DFT results

HISS predicts that the (100) surface of CaAl4 in I4/mmm (8.6 Å film) has a calculated band gap E_g of 0.0 eV.
DFT-PBEsol gives LiAgInGaS₄ in C2 an a of 8.070 Å, a cell length b of 10.79 Å, a lattice parameter c of 5.707 Å, a calculated density of 4.042 g/cm^3, an average distance from each atom to its closest neighbor of 2.366 Å and an average distance d_avg from Ag to the 4 nearest atoms of 2.499 Å.
DFT-r2SCAN predicts that an In-for-Sn substitution (site 1 of 2) in Sn₃SiO₈ in Immm (1/9 substitution) has an a of 6.172 Å, a cell length b of 6.538 Å, a lattice parameter c of 6.588 Å, a mean dopant–neighbour distance over the 6 closest atoms of 2.127 Å and a ΔV_atom/V_atom of 0.990 %.
rMS-RPBEl predicts that the NaLiTe (100) surface in P4/nmm (film 11.2 angstroms in thickness) has an ionization potential (IP) of 4.6 eV.
r2SCAN+SOC predicts that neutral antisite Au on the Ag sublattice in PtAu₄Ag in Cmmm (supercell size: 36 atoms, reference: pure elements) (remark: doubtful: it includes the strain energy of another functional's geometry) has an E_form of 0.2 eV.
rMS-RPBEl gives SnHgS₂ in R3̄m a m_e* of 0.29 m₀.
DFT-PBEsol predicts that a (100) film of Mg3Hf2TiN6 (about 13 Å thick (on the ordered crystal's own axes), with Mn for the outermost Mg) has an average distance from each atom to its closest neighbor of 2.120 Å, a z_max − z_min of the atomic positions of 10.94 Å and a substituent–host nearest-neighbor distance in the film of 2.069 Å.
DFT-r2SCAN gives Ge substituting for Al in BiRu2AlO6 in R3 (1 in 4) a DOS within ~0.4 eV of E_F of 0.371 states/eV per atom, a near-E_F spin polarization of -75.58 %, a net spin magnetisation per cell of 7 μB and a largest atomic spin magnetic moment of 0.919 μB.
DFT-r2SCAN gives LaMnFeSi2 in I-4m2 an a of 4.114 Å, a lattice parameter c of 10.60 Å, a calculated density of 5.662 g/cm^3, an average distance from each atom to its closest neighbor of 2.620 Å and a minimum distance between any two atoms of 2.482 Å.
DFT-r2SCAN predicts that a neutral Ir vacancy (5-fold site) in NpIr₂Si₂ in Cmme (calculated in a cell of 30 atoms) (remark: not the ground state) has a DOS within ~0.4 eV of E_F of 0.700 states/eV per atom, a near-E_F spin polarization of 41.75 %, a net spin magnetisation per cell of 21.81 μB and a largest atomic spin magnetic moment of 3.657 μB.
DFT-HSE06 predicts that the ScInZnSe₃ (010) surface in P2₁/m (film 5.8 angstroms in thickness) has an electron affinity (EA) of 3.3 eV.
DFT (LDA) gives the cubic dizirconium carbide (001) surface (film 7.0 angstroms in thickness) a calculated band gap E_g of 0.0 eV.
DFT-PBEsol gives Ca5Ag in C2/m a DOS within ~0.4 eV of E_F of 1.109 states/eV per atom.
r2SCAN+D3(BJ) predicts that a La-for-Sr substitution in SrRh₂As₂ in P2₁/c (1/8 substitution) has a DOS within ~0.4 eV of E_F of 0.433 states/eV per atom.
r2SCAN+SOC predicts that a Rh-for-Ir substitution (site 2 of 3) in W₂Ir₅Pt in Amm2 (1/20 substitution) (remark: doubtful: it includes the strain energy of another functional's geometry) has a substitutional energy of -0.1 eV.
DFT-r2SCAN predicts that a Cl-for-O substitution in pyrite-type iridium(IV) oxide (1/16 substitution) has an a of 4.948 Å, a mean dopant–neighbour distance over the 3 closest atoms of 2.161 Å and a ΔV_atom/V_atom of 4.147 %.
DFT-PBEsol predicts that a Pb-for-Pd substitution (site 1 of 2) in D022 VPd₃ in I4/mmm (1/24 substitution) (remark: doubtful: the cell isn't fully relaxed) has a DOS within ~0.4 eV of E_F of 0.858 states/eV per atom, a near-E_F spin polarization of 25.31 %, a net spin magnetisation per cell of 4.492 μB and a largest atomic spin magnetic moment of 0.655 μB.
r2SCAN+rVV10 predicts that a Sn-for-Ti substitution (site 1 of 2) in La₂Ti₂SiO₉ in C2/m (1/4 substitution) (remark: doubtful: it includes the strain energy of another functional's geometry) has a substitutional energy of 5.1 eV.
DFT-PBEsol gives neutral antisite Co on the Hf sublattice (8-fold site) in Hf₃RhCo₂ in P4/mmm (calculated in a cell of 24 atoms) a DOS within ~0.4 eV of E_F of 0.892 states/eV per atom, a near-E_F spin polarization of 5.12 %, a net spin magnetisation per cell of 2.137 μB and a largest atomic spin magnetic moment of 1.245 μB.
r2SCAN+SOC gives a neutral In vacancy (site 2 of 6) in In₆P₂As₃Sb in P3m1 (calculated in a cell of 36 atoms) a DOS within ~0.4 eV of E_F of 0.493 states/eV per atom.
MS0 predicts that C15 NbCr2 in Fd-3m has a DOS within ~0.4 eV of E_F of 0.975 states/eV per atom.
DFT-HSE06 predicts that an As-for-N substitution (site 1 of 3) in Y₂Sc₃InN₆ in C2 (1/18 substitution) has a calculated largest spacing between adjacent energy levels near the Fermi level of 1.309 eV and a calculated electronic gap between occupied and empty levels of 1.309 eV.
DFT-PBEsol predicts that the B1 chromium(III) nitride (001) surface (film 6.1 angstroms in thickness) (remark: not the ground state) has an average distance from each atom to its closest neighbor of 1.956 Å, a distance between the top and bottom atomic planes of the slab of 4.194 Å and a minimum distance between any two atoms of 1.877 Å.
HSE12 gives a sheet of ZrSe2 in P63mc (3 layers) a calculated lowest direct band-gap energy E_dir of 2.095 eV. Experiment gives bulk ZrSe2 (P-3m1) a smallest direct gap of 1.61 eV.